2H-chromium disulfide / HSE06+D3 / lattice constant a: 2.978 Å / lattice constant c: 12.52 Å / density: 4.009 g/cm³ / mean distance to the nearest neighbour: 2.247 Å / shortest distance from S to its first shell of neighbours: 2.247 Å / longest distance from S to its first shell of neighbours: 2.247 Å
Ru₃CuAl₂ in P3m1, fixed Ag₃CuAl₂ cell / LDA (VWN) / density of states within about 0.2 eV of the Fermi level: 0.970 states/eV per atom
HfTi₃N₄ in Pm-3m / r2SCAN / energy of formation: -1.9 eV/atom
MgLiCuSnS₄ in I-4, (001) biaxial strain, ε∥ = +3%, ε⊥ = 0 / PBEsol (remark: without LO-TO splitting) / top optical phonon: 332 cm-1
Ta₂PtCu₃ in R-3m, fixed Ta₂PtAl₃ cell / EAM (force field) (remark: doubtful: it relaxed to a cell whose proportions differ from the given one's by over 8%) / lowest optical phonon at the zone centre (negative if imaginary): -72.35 cm⁻¹
Sc₂In₃GaN₆ in C2/m / PET-OMAD-S (machine-learned potential) / shear modulus (Hill average): 98.90 GPa / Young's modulus (Hill average): 251.2 GPa / Poisson's ratio (Hill average): 0.270 / longitudinal speed of sound in a polycrystal: 6.689 km/s / transverse speed of sound in a polycrystal: 3.753 km/s / elastic Debye temperature: 549.5 K
HfAgCu in P4/nmm / r2SCAN / resistivity times mean free path, ρλ (along c): 51.68 10⁻¹⁶ Ω m²
In₂Al₂PSb₃ in P3m1 / PBEsol / bulk modulus: 52 GPa
TiMoN in P4/mmm / PBEsol (remark: without LO-TO splitting) / top optical phonon: 625 cm-1
Li₂Lu₂STe₃ in C2 / r2SCAN+D3(BJ)-ATM (remark: doubtful) / hole mass (harmonic mean over directions): 1.766 m_e
zincblende boron phosphide in F-43m, -2% uniaxial deformation along [110] / PBE0 / computed smallest direct gap: 4.724 eV / energy relative to the unstrained cell: 6.293 meV/atom / uniaxial stress, positive in tension: -8.637 GPa; vs lab value: BP (F-43m): smallest direct gap = 4.25 eV (film, photo- and electroreflectance)
Ca3GaO in Pm-3m / PBEsol / Poisson's ratio (Hill average): 0.331
Ba₂O₂Te in C2/m / r2SCAN+D3(BJ)-ATM / computed band gap: 1.6 eV
Rh2O3(II)-type indium oxide, +0.75% uniaxial deformation along [010] / LDA / computed band gap: 0.8 eV; vs lab value: unstrained In2O3 (Ia-3): band gap = 2.7 eV
MgHg₂Zn₂Se₅ in Imm2 / r2SCAN / energy of formation: -0.7 eV/atom
Co4SiGe in Imma, on the lattice of Pd4SiGe / r2SCAN / density of states within about 0.4 eV of the Fermi level: 0.888 states/eV per atom / spin polarisation near the Fermi level: -43.49 % / largest spin moment on one atom: 1.961 μB
TaIrCu in Imm2 / SevenNet-0 (machine-learned potential) / volume: 15 Å³/atom
AgHg₂InSe₄ in I-42m / SevenNet-l3i5 (machine-learned potential) / elastic constant C44: 18.19 GPa / Poisson's ratio (Hill average): 0.365 / longitudinal speed of sound in a polycrystal: 3.029 km/s / transverse speed of sound in a polycrystal: 1.397 km/s / elastic Debye temperature: 150.8 K
MgLa3Y2 in P4/mmm, +1.5% uniaxial strain along [110], other dimensions held / OFR2 / computed band gap: 0.0 eV
MgZnS2 in Pmc21 / PBEsol+D3(BJ) (remark: doubtful: it includes the strain energy of another functional's geometry) / energy of formation: -1.2 eV/atom
RuNiCu₂Al₄ in Pmmm / SevenNet-l3i5 (machine-learned potential) (remark: without LO-TO splitting) / top optical phonon: 329 cm-1
Sc₄Sb₃Se in Pm-3m / PBEsol / Poisson's ratio (Hill average): 0.264 / longitudinal speed of sound in a polycrystal: 4.885 km/s / transverse speed of sound in a polycrystal: 2.765 km/s / elastic Debye temperature: 320.3 K
Al3P2As in P3m1, at 2 GPa / HSE06+BSE / refractive index at 589 nm with excitons: 3.155
mercuric oxide in P6₃mc / HSE12s / computed band gap: 0.0 eV; vs lab value: HgO (Pnma): band gap = 2.2 eV (at an unstated temperature)